Calculated properties

PBE run on AlSnO2N (No. 9) finished: mean atomic volume = 10.8 Å³ per atom
r2SCAN+rVV10 run on B2 NiGa (No. 221) finished: mass density = 9.04 g/cm3, E_compound − E_competing phases = 31 meV/atom, cohesive energy (E_coh) = 4.35 eV/atom, N(E_F) = 0.40 per eV per atom
r2SCAN+U run on Mn2CrCl6 (No. 12) finished: computed bandgap energy = 1.45 eV
r2SCAN run on RuReO4 (C2/m) finished: mass density = 9.14 g/cm3, cohesive energy (E_coh) = 5.64 eV/atom, N(E_F) = 0.314 per eV per atom
PBE run on Pu3Ru2Pb (No. 123) finished: mass density = 14.17 g/cm3, E_compound − E_competing phases = -2 meV/atom, cohesive energy (E_coh) = 4.58 eV/atom, N(E_F) = 2.84 per eV per atom
PBE run on cubic spinel zinc germanate (No. 227) finished: computed direct band gap = 1.30 eV; vs lab value: Zn2GeO4 (R-3): band gap = 4.4 eV (powder, diffuse reflectance)
PBE run on sodium yttrium oxide (NaYO2) (No. 166) finished: net spin moment = 0.00 μ_B/atom
r2SCAN+rVV10 run on NaPt2Be (No. 194) finished: computed bandgap energy = 0.00 eV
PBE run on CsCaInSe3 (No. 63) finished: computed bandgap energy = 1.40 eV
r2SCAN run on Na2MgSnS4 (No. 10) finished: mass density = 3.25 g/cm3, E_compound − E_competing phases = 3 meV/atom, cohesive energy (E_coh) = 3.56 eV/atom
r2SCAN run on FeBe3 (I4/mmm) finished: E_f = -0.15 eV/atom
r2SCAN run on KZn4TlSb4 (No. 26) finished: mean atomic volume = 27.1 Å³ per atom
r2SCAN run on NaAlC (No. 216) finished: mean atomic volume = 12.8 Å³ per atom
r2SCAN, harmonic run on Li2YScO4 (No. 119) finished: lowest zone-centre optical mode frequency calculated with r2SCAN (negative if imaginary) = 46 cm-1, r2SCAN frequency of the highest-lying Γ phonon before the LO-TO correction = 559 cm-1, min. cell-doubling phonon freq. (r2SCAN, imaginary as negative) = -40 cm-1, r2SCAN most negative phonon frequency (0 if no imaginary modes) = -55 cm-1, highest frequency in the r²SCAN phonon dispersion = 733 cm-1
r2SCAN+U run on K3MoF6 (Fm-3m) finished: mass density = 2.96 g/cm3; vs lab value: density = 3.23 g/cm³ ((NH4)3FeF6 type)
r2SCAN+D4 run on 1T-silicon ditelluride finished: net spin moment = 0.00 μ_B/atom
a test of r2SCAN's magnetic order (no splitting calculated) run on Mn2OCl2 (F222) finished: average altermagnetic splitting ⟨ΔE⟩ from HSE06 = 0.000 eV
r2SCAN+U run on lithium ferrite (LiFe5O8) (No. 186) finished: net spin moment = 0.36 μ_B/atom; vs lab value: Li0.5Fe2.5O4 (alloy, spinel): saturation moment per atom = 0.371 μB
r2SCAN run on PbCuO2 (Imma) finished: maximum altermagnetic spin splitting = 0.21 eV, average altermagnetic spin splitting = 0.039 eV, energy of the lowest non-altermagnetic order relative to the lowest altermagnetic order = 13.8 meV per magnetic atom
r2SCAN run on Au4Al (P-421c) finished: net spin moment = 0.00 μ_B/atom
PBE run on Sm2SF4 (No. 166) finished: mass density = 6.49 g/cm3, E_compound − E_competing phases = 31 meV/atom
r2SCAN run on Sr2FeTiO6 (C2/m) finished: mass density = 5.05 g/cm3, E_compound − E_competing phases = 41 meV/atom, cohesive energy (E_coh) = 5.83 eV/atom
r2SCAN run on Re6Co6Be (R-3m) finished: mass density = 15.57 g/cm3, cohesive energy (E_coh) = 5.94 eV/atom, N(E_F) = 0.99 per eV per atom
PBE run on SrSi2O2N2 (No. 36) finished: mass density = 3.80 g/cm3, E_compound − E_competing phases = 24 meV/atom, cohesive energy (E_coh) = 5.95 eV/atom; vs lab value: SrSi2O2N2 (P1): density = 3.77 g/cm³ (Eu2+-activated phosphor)
r2SCAN run on FeSO4 (I41/amd) finished: maximum local magnetic moment = 3.55 μB, saturation magnetization = 0.00 T, energy of the lowest non-ferromagnetic order relative to the ferromagnetic state = -10.6 meV per magnetic atom; vs lab value: FeSO4 (orthorhombic, Cmcm): ordered moment = 4.1 μB (for Fe, 4.2 K)
PBE run on CsCaPS4 (No. 4) finished: E_f = -1.18 eV/atom
r2SCAN run on SrAuSb (No. 194) finished: mean atomic volume = 28.3 Å³ per atom; vs lab value: volume = 27.40 Å³/atom (diffraction)
PBE run on TbPd4In3 (No. 123) finished: mass density = 10.17 g/cm3, N(E_F) = 0.46 per eV per atom
r2SCAN+rVV10 run on vacancy-ordered double perovskite cesium hexabromopalladate (No. 225) finished: mean atomic volume = 32.9 Å³ per atom
r2SCAN run on Zn3MnS4 (No. 156) finished: shear modulus = 29 GPa, Young's modulus E = 78 GPa
r2SCAN+rVV10 run on CsInI3 (Pm-3m) finished: mass density = 4.74 g/cm3, cohesive energy (E_coh) = 2.64 eV/atom, N(E_F) = 0.224 per eV per atom
r2SCAN+rVV10 run on chalcopyrite zinc germanium arsenide finished: mass density = 5.37 g/cm3, E_compound − E_competing phases = -65 meV/atom, cohesive energy (E_coh) = 3.18 eV/atom; vs lab value: density = 5.32 g/cm³ (chalcopyrite)